Calculations on tetragonal Ca3F10Rb4 (I4/mmm, tetragonal) with DFT (r2SCAN) yield an atomic volume of 18.4 Å3/atom.
Calculations on orthorhombic Al4CaNi (Cmcm, orthorhombic) with DFT (r2SCAN) yield an atomic volume of 17.4 Å3/atom.
Calculations on orthorhombic O7OsPr3 (Cmcm, orthorhombic) with hybrid DFT (HSE06) yield an atomic volume of 14.3 Å3/atom.
With r2SCAN+U+rVV10, we obtain for monoclinic Na2Ni3O5 (C2/m, monoclinic) an atomic volume of 9.7 Å3/atom.
With r2SCAN+U, we obtain for monoclinic O4SiV2 (C2/m, monoclinic) an atomic volume of 9.8 Å3/atom.
As measured, AgInTe2 (I-42d) has a volume of 33.02 Å³/atom (diffraction). Calculations on tetragonal silver indium telluride (AgInTe2) (I-42d, tetragonal) with r2SCAN+rVV10 yield an atomic volume of 33.5 Å3/atom.
With DFT (r2SCAN), we obtain for tetragonal FNb27 (I4/mmm, tetragonal) (treated as non-magnetic) an atomic volume of 17.8 Å3/atom.
With r2SCAN+U, we obtain for La4MgMo2O12 (R-3) an atomic volume of 12.6 Å3/atom.